Computed values

Compound, Symmetry, Case, Theory, Mean atomic volume [A^3/atom], expt.
CdAl3SnAs5 (cadmium aluminum tin arsenide), P1, -, r2SCAN+rVV10, 24.6, -
CsThSnP3 (cesium thorium tin phosphide), Cmcm, non-spin-polarized, r²SCAN, 32.1, -
NaAu3TiTe4 (sodium gold titanium telluride), P-43m, -, r2SCAN+rVV10, 29.6, -
beta-NaFeO2-type lithium indium diselenide, -, -, r2SCAN+rVV10, 25.9, -
LaBi (lanthanum bismuthide), I4/mmm, -, optB86b-vdW, 41.8, -
BaIn3Ta4O12 (barium indium tantalum oxide), R-3m, -, r²SCAN, 15.0, -
YIn7Ge7O28C, P1, -, r²SCAN, 12.7, -
Ca2SnO4 (calcium orthostannate), Pbam, -, HSEsol, 12.7, volume 13.02 Å³/atom (diffraction)